Q: What does PBEsol give for Zn2OS [I-42d]?
A: The volume per atom is 15.0 Å^3/atom.

Q: What does HSE06 give for KAuSe2 [P4/mbm]?
A: The volume per atom is 28.7 Å^3/atom.
Measurements on it find a volume of 27.16 Å³/atom (diffraction).

Q: What does r2SCAN give for CrMoB [P4/nbm]?
A: The volume per atom is 10.7 Å^3/atom.

Task: estimate the HSE06 result for Fe8Zr2SiGe3 [Amm2] (remark: doubtful).
Answer: volume per atom 14.6 Å^3/atom

Q: What does r2SCAN give for Bi2Sr2O2S3 [C2/m]?
A: The volume per atom is 22.9 Å^3/atom.

Task: estimate the r²SCAN+rVV10 result for Fe5VC2 [P2_1] (remark: doubtful).
Answer: volume per atom 9.8 Å^3/atom

Task: estimate the HSE06 result for V4Li2Na2SeS7 [Cm].
Answer: volume per atom 15.4 Å^3/atom

Q: What does SevenNet-0 (machine-learned potential) give for Zn2V6N [P4/mmm]?
A: The volume per atom is 12.6 Å^3/atom.